Simulation summary

Tl2ThF6 (Pccm) | DFT-r2SCAN | heat of formation: -3.24 eV per atom
InHfTaO6 (P21) | DFT-PBE | crystal density: 8.33 g/cm3 | cohesion energy: 6.62 eV per atom
BeFeN₂ (I4̄2d) | DFT-r2SCAN | crystal density: 4.36 g/cm3 | cohesion energy: 4.87 eV per atom | density of states at the Fermi energy: 0.45 per eV per atom
FeSO₄ (I4₁/amd) | DFT-r2SCAN | crystal density: 3.91 g/cm3 | cohesion energy: 4.55 eV per atom [measured: FeSO4 (α, CrVO4 type, Cmcm): density 3.65 g/cm³ (powder, X-ray density)]
CaPtAl (Pnma) | DFT-r2SCAN | magnetization M: 0.00 Bohr magnetons per atom
CsRbFe₂O₄ (I4̄) | DFT-r2SCAN | crystal density: 4.64 g/cm3 | cohesion energy: 4.55 eV per atom
Mg₃Fe₃O₈ (Imm2) | r²SCAN+U | maximum on-site magnetic moment: 3.79 μB | μ_0M_s: 0.32 T | magnitude of the spin polarisation P at the Fermi energy: 100 % | magnetic energy difference ΔE = E_other − EFM (lowest-energy other order): -113 meV per magnetic atom
SiF4 (I-43m) | DFT-HSE06 | calculated bandgap energy: 10.11 eV
α-Li₂IrO₃ (C2/m) | DFT-r2SCAN | calculated bandgap energy: 0.47 eV [measured: band gap 0.34 eV (optical conductivity onset)]
Ra2Ba3Br10 (Amm2) | DFT-HSE06 | calculated direct band gap: 4.96 eV
ZrTc₂O₆ (P3̄1m) | DFT-r2SCAN | magnetization M: 0.00 Bohr magnetons per atom
Li₂Ni₃Al₇ (P3̄m1) | DFT-PBE | heat of formation: -0.35 eV per atom
CePtSi (Pnma) | DFT-r2SCAN | magnetization M: 0.00 Bohr magnetons per atom
Eu₂HfO₄ (P2₁/c) | DFT-PBE | crystal density: 8.47 g/cm3 | decomposition energy (negative if stable): 28 meV per atom | cohesion energy: 6.38 eV per atom
LiOH (R3m) | r²SCAN+rVV10 | magnetization M: 0.00 Bohr magnetons per atom
Ba3V4O12 (Cmm2) | r²SCAN+U | crystal density: 5.31 g/cm3 | decomposition energy (negative if stable): 178 meV per atom
Th₃B₂C₃ (P2/m) | DFT-r2SCAN | G-modulus: 81 GPa | Young's modulus (Y): 200 GPa
W₃Te₂S₄ (Cm) | r²SCAN+D4 | mean atomic volume: 20.8 Å³/atom
MnTiI4 (R-3m) | r²SCAN+U+rVV10 | magnetization M: 0.00 Bohr magnetons per atom
Lu2ScTl3 (P4/mmm) | DFT-r2SCAN | mean atomic volume: 24.5 Å³/atom
Cu₂Mn₂SiTe₅ (C2) | DFT-r2SCAN | maximum altermagnetic spin splitting: 0.29 eV | average AM spin splitting: 0.031 eV | stabilization energy of the best altermagnetic state over the best non-altermagnetic state: 2.7 meV per magnetic atom
CaGd₃SbO₄ (Cm) | DFT-PBE | mean atomic volume: 19.2 Å³/atom
Th3O4S2 (I4/mmm) | DFT-HSE06 | calculated direct band gap: 2.52 eV
Sr₂PbO₄ (Pbam) | DFT-r2SCAN | mean atomic volume: 15.7 Å³/atom [measured: volume 15.47 Å³/atom (diffraction)]